Calculated properties

When tetragonal Sr2MnO2Cl2 (I4/mmm) (under uniaxial strain of -0.8% in the [001] direction) is calculated with PET-OMat-S (machine-learned potential), the total energy per atom referenced to zero strain is 0.244 meV atom⁻¹ and the uniaxial stress σ (positive in tension) is -0.516 GPa. We ran HSE06 on tetragonal strontium platinum gallium germanide Sr2Pt2GaGe (P4mm) and found that its V/N is 24.4 Å³/atom. When TaMoAs2 (Imm2) is calculated with r²SCAN (remark: without LO-TO splitting), the highest Γ-point phonon frequency is 280 1/cm. When Sn3NbGa2N2 (P3m1) is calculated with HISS, the near-Fermi-level density of states (DOS, window half-width ≈ 0.2 eV) is 0.356 states/eV per atom. When tetragonal MgHgGe2P4 (I-4) is calculated with PBEsol, the electron effective mass m* is 0.10 m₀. When monoclinic cadmium tin oxide CdSnO3 (P21/m) is calculated with PBEsol, the electron effective mass m* is 0.19 m₀. We ran PBEsol on hexagonal scandium nitride Sc3N (P63/mcm) and found that its e-ph resistivity at 300 K (I ∥ ab) is 59.38 uOhm cm, its phonon-limited resistivity along the c axis at 300 K is 30.80 uOhm cm, its electron-phonon interaction constant lambda is 0.372 and its electron mean free path λ (300 K) is 2.850 nm. We ran PBEsol on rhombohedral potassium aluminum selenide KAlSe2 (R-3m) and found that its elastic modulus C13 is 23.05 GPa, its elastic modulus C33 is 88.31 GPa, its elastic modulus C44 is 25.94 GPa, its Poisson's ratio (Voigt–Reuss–Hill average) is 0.253, its polycrystalline longitudinal elastic wave velocity vl is 4.633 km/s and its speed of sound (shear waves, polycrystal) is 2.665 km/s. As measured, unstrained KH (Fm-3m) has a volume of 23.15 Å³/atom (diffraction). We ran PBE0 on B2 KH ((001) biaxial strain, ε = -2.4%) and found that its V/N is 18.5 Å³/atom. When tetragonal lithium gallium aluminum oxide Li2GaAlO4 (I-4) is calculated with LDA, the V/N is 10.1 Å³/atom. We ran PET-OMat-S (machine-learned potential) on cubic lithium zirconium iridium germanide LiZrIrGe (F-43m) and found that its polycrystalline longitudinal elastic wave velocity vl is 4.943 km/s, its speed of sound (shear waves, polycrystal) is 2.641 km/s and its Debye temperature from elastic constants is 352.2 K. When monoclinic ordered GaTe0.75Se0.25 (Pm) is calculated with PET-OMAD-S+D3(BJ) (machine-learned potential), the K0 is 35 GPa. We ran rVV10 on rhombohedral In3AlAs3Bi (R3m) and found that its theoretical energy band gap is 0.00 eV. We ran r²SCAN on cubic barium tin nitride Ba3SnN (Pm-3m) and found that its formation energy from the elements is -0.68 eV per atom. When cubic RhAsTe (P213) is calculated with PBEsol, the theoretical min. direct gap is 0.863 eV. We ran MACE-MPA-0 (machine-learned potential) on tetragonal lanthanum gold palladium germanide LaAuPdGe2 (I-4m2) and found that its K0 is 90 GPa. When monoclinic bismuth indium oxide BiInO3 (Cm) is calculated with r²SCAN, the formation energy from the elements is -1.52 eV per atom. When orthorhombic scandium cobalt iridium boride ScCoIr2B2 (Cccm) ((010) biaxial strain, ε = -1%) is calculated with r²SCAN, the lowest zone-center optical phonon frequency (negative if imaginary) is -27.02 1/cm. When orthorhombic hafnium tin selenide Hf5SnSe12 (F222) is calculated with r²SCAN (remark: doubtful), the mean high-frequency relative permittivity is 10.44 and the static refractive index n(0) averaged over directions is 3.231. When tetragonal Nb-Cu compound Nb5Cu (P4/mmm) is calculated with r²SCAN, the V/N is 17.0 Å³/atom. We ran r2SCAN+D3(BJ) on monoclinic CdHg5Se2Te4 (Cm) (at p = 2 GPa) and found that its V/N is 31.5 Å³/atom. We ran SG4 on B1 YN (+1.2% shear deformation between [001] and [110]) and found that its total energy per atom referenced to zero strain is 0.806 meV atom⁻¹ and its σ_shear is 1.513 GPa. We ran r²SCAN on antiperovskite La3InO (Pm-3m) (under uniaxial strain of +1.5% in the [110] direction) and found that its crystallographic density Dx is 6.862 g/cm^3, its average nearest-neighbour interatomic distance is 2.752 Å, its minimum first-shell coordination distance d_min of In is 3.580 Å, its maximum first-shell bond length around indium is 3.650 Å and its mean ε_trans is -0.391 %. When tetragonal strontium palladium ruthenium germanide SrPdRuGe2 (I-4m2) (cell parameters taken from SrNiRuGe2) is calculated with PBEsol, the theoretical energy band gap is 0.00 eV. When MgNi2Ga (P4/mmm) is calculated with r²SCAN, the elastic modulus C13 is 123.4 GPa, the elastic modulus C33 is 150.8 GPa, the elastic modulus C44 is 95.51 GPa, the Poisson's ratio (Voigt–Reuss–Hill average) is 0.318, the polycrystalline longitudinal elastic wave velocity vl is 5.488 km/s and the speed of sound (shear waves, polycrystal) is 2.837 km/s. When Ti3Ga5 (Pmmm) is calculated with r²SCAN, the crystallographic density Dx is 6.613 g/cm^3, the average nearest-neighbour interatomic distance is 2.695 Å, the lattice constant a is 3.824 Å, the b lattice parameter is 4.001 Å, the c-axis lattice parameter is 8.080 Å and the mean distance between the gallium site and the 12 closest atoms is 2.798 Å. We ran r²SCAN on La2CuSi (Pmm2) and found that its formation energy from the elements is -0.41 eV per atom. When monoclinic Al3GaS4Te2 (Cm) is calculated with HSE06, the theoretical energy band gap is 2.91 eV. We ran LDA on Mo2AlC (R-3m) and found that its near-Fermi-level density of states (DOS, window half-width ≈ 0.2 eV) is 1.064 states/eV per atom and its ⟨vF⟩ is 3.011 10⁵ m/s. We ran PET-MAD-S 1.6 (machine-learned potential) on rhombohedral Pd-In compound Pd5In (R32) and found that its V/N is 15.7 Å³/atom. When orthorhombic titanium palladium silicide Ti2PdSi2 (Immm) is calculated with HSE06, the near-Fermi-level density of states (DOS, window half-width ≈ 0.2 eV) is 0.538 states/eV per atom, the arithmetic mean of the Voigt and Reuss shear moduli is 92.72 GPa, the Hill-averaged Young's modulus is 235.4 GPa, the Poisson's ratio (Voigt–Reuss–Hill average) is 0.269, the polycrystalline longitudinal elastic wave velocity vl is 7.116 km/s and the speed of sound (shear waves, polycrystal) is 3.998 km/s. When trigonal Ca-Sn compound CaSn2 (P-3m1) (uniaxial [11-20] strain of +4.5%, laterally clamped) is calculated with HISS, the theoretical energy band gap is 0.00 eV.